AlBN2 (R3m), -0.5% uniaxial strain along [0001]
functional: DFT-PBEsol
E_strained − E_unstrained: 0.439 meV/atom
tension-positive uniaxial stress: -3.220 GPa

HfGeSi2O8 (P3m1)
functional: PET-OMAD-S (machine-learned potential)
mean atomic volume: 20.7 Å3/atom

SnGeO4 (Cmmm)
functional: DFT-PBEsol
mean atomic volume: 10.8 Å3/atom

Ta2WC3 (C2/m), -1.2% uniaxial strain along [010]
functional: DFT-PBEsol
distance from Ta to its farthest first-shell neighbor: 2.225 angstrom
average Poisson strain: 0.357 %

rubidium zinc scandium nitride (RbZnScN2) (P-4m2)
functional: DFT-PBE
remark: doubtful
directionally averaged hole effective mass (harmonic mean): 1.551 m0

CdSn3O4, sheet
functional: DFT-PBEsol
remark: doubtful
valence band maximum below the vacuum level: 4.54 eV

aluminum tantalum carbide (Al4Ta3C6) (R-3m)
functional: TPSS
remark: doubtful: it includes the strain energy of another functional's geometry
heat of formation: -0.40 eV atom⁻¹

Cd2ZnSeTe2 (P3m1)
functional: PBE0@PBE
calculated band-gap energy: 1.54 eV

PbAs2O6 (P-31m), P = 2.5 GPa
functional: PET-OMat-S (machine-learned potential)
mean atomic volume: 13.0 Å3/atom

intermetallic NiAuSn8 (C222)
functional: DFT (r2SCAN)
N(E) within ~0.2 eV of E_F: 0.384 states/eV per atom

ordered MoSe0.5S1.5, nanosheet, uniaxial strain ε_xx = -0.8%, x ∥ shortest lattice vector
functional: DFT-PBEsol
effective mass of electrons: 0.57 m0

ordered LuTa0.5Nb0.5O4 (Immm), -1.2% [001] uniaxial strain
functional: DFT (r2SCAN)
directionally averaged hole effective mass (harmonic mean): 2.331 m0
E_strained − E_unstrained: 2.297 meV/atom
tension-positive uniaxial stress: -4.069 GPa

Hf2InC MAX phase (P63/mmc)
functional: WC
N(E) within ~0.2 eV of E_F: 0.245 states/eV per atom

intermetallic TiTaRu2 (Fm-3m)
functional: DFT-PBE
heat of formation: -0.53 eV atom⁻¹

intermetallic TaRuCoAl (P4mm), +1.5% (001) biaxial strain
functional: WC
calculated band-gap energy: 0.00 eV

ordered PtPdGe0.5Si0.5 (Cm), -1.2% [010] uniaxial strain
functional: DFT (r2SCAN)
N(E) within ~0.4 eV of E_F: 0.305 states/eV per atom
E_strained − E_unstrained: 0.702 meV/atom
tension-positive uniaxial stress: -1.304 GPa

CrSb2 (Pnnm)
functional: DFT-PBEsol
mean atomic volume: 21.4 Å3/atom
observed: volume = 22.59 Å³/atom (diffraction)

tin oxide (SnO2), nanosheet
functional: HSE03
calculated lowest direct bandgap: 4.388 eV

ordered Sn0.125Si0.875 (P-43m), -0.5% (001) biaxial strain
functional: MACE-MPA-0 (machine-learned potential)
mean atomic volume: 22.1 Å3/atom

yttrium gallium aluminum nitride (YGaAlN3) (P3m1)
functional: PET-MAD-S 1.6+D3(BJ) (machine-learned potential)
G_Hill: 96.91 GPa
E_Hill: 252.9 GPa
C11: 400.4 GPa
C12: 167.0 GPa
C13: 83.86 GPa
C33: 472.0 GPa

ordered In0.5Ga0.5O (P-6m2)
functional: DFT (r2SCAN)
calculated band-gap energy: 0.00 eV

lanthanum nitride (LaN) (Fm-3m), at the lattice parameters of TmN
functional: DFT-PBE
average nearest-neighbor distance: 2.413 angstrom
average nearest-neighbor distance at the 6-coordinate La site: 2.413 angstrom

potassium indium vanadium oxide (K2In2V2O7) (P1)
functional: PBE+U
mean atomic volume: 14.5 Å3/atom

titanium tin selenide (TiSn3Se8) (P-3m1), +1% [1-100] uniaxial strain
functional: MACE-MPA-0+D3(BJ) (machine-learned potential)
mean atomic volume: 24.9 Å3/atom